DFT results

Formula & Space group & System & Theory & Volume [Å³ per atom] & experimental value \\
\hline
FeCoNi$_{3}$ & Imm2 & - & EAM (force field) & 11 & - \\
VHf$_{2}$TaSi$_{4}$ & Pmmm & - & DFT-PBEsol & 15 & - \\
Zn4SSePo2 & I-42m & +3% uniaxial strain along [110] & DFT-HSE06 & 27 & - \\
In$_{2}$B$_{3}$N$_{5}$ & I-4m2 & at 4 GPa & PET-OMat-S (machine-learned potential) & 9 & - \\
LiFeBr$_{2}$I$_{2}$ & C2 & biaxially strained by -0.75% in the (001) plane & SevenNet-0 (machine-learned potential) & 37 & - \\
BaSnZrTiO$_{6}$ & P4mm & - & DFT-PBEsol & 14 & - \\
CsTmS2 & R-3m & -1% biaxial strain in the (0001) plane & SevenNet-l3i5 (machine-learned potential) & 28 & - \\
Fe$_{5}$B$_{2}$Ga & I4/mcm & - & SevenNet-l3i5 (machine-learned potential) & 10 & - \\
Ca$_{2}$Si$_{3}$O$_{8}$ & C2/m & biaxially strained by -0.5% in the (001) plane & DFT-r2SCAN & 10 & - \\
RbPbRhF$_{6}$ & F-43m & - & DFT-r2SCAN & 15 & - \\
MgVF$_{6}$ & C2/m & biaxially strained by +2% in the (100) plane & MACE-MPA-0+D3(BJ) (machine-learned potential) & 15 & - \\
PbFCl-type BaFBr & - & - & optB88-vdW & 26 & volume 25.20 Å³/atom (diffraction) \\
LaAg$_{5}$S$_{4}$ & C2/m & - & DFT-PBEsol & 21 & - \\
Hf5AlRh4 & P4/mmm & at 3 GPa & DFT-PBEsol & 17 & - \\
Ba$_{6}$MgAu & I4/mmm & - & DFT-PBEsol & 46 & - \\
SnZnSSe & P6$_{3}$mc & - & SCAN & 27 & - \\
Pt$_{2}$Al & Pmma & biaxially strained by -1% in the (100) plane & MACE-MPA-0 (machine-learned potential) & 15 & - \\
ordered RuSi$_{0.5}$Ge$_{0.5}$ & P3m1 & - & PET-OMAD-S (machine-learned potential) & 13 & - \\
VAs2 & I4/mmm & - & DFT-HSE06 & 15 & - \\
Nb$_{2}$Ru$_{3}$Sn$_{2}$ & R3m & - & PET-OMat-S (machine-learned potential) & 18 & - \\
Ti2PdAuGa4 & Amm2 & - & DFT-PBEsol & 16 & - \\
TiTa7 & P4/mmm & - & DFT-r2SCAN & 18 & - \\
V$_{5}$Co & Cmmm & - & DFT-PBEsol & 12 & - \\
SrBi$_{2}$S$_{4}$ & R-3m & R-3m atomic arrangement with 40% mixed pairs & r²SCAN+D3(BJ) & 26 & - \\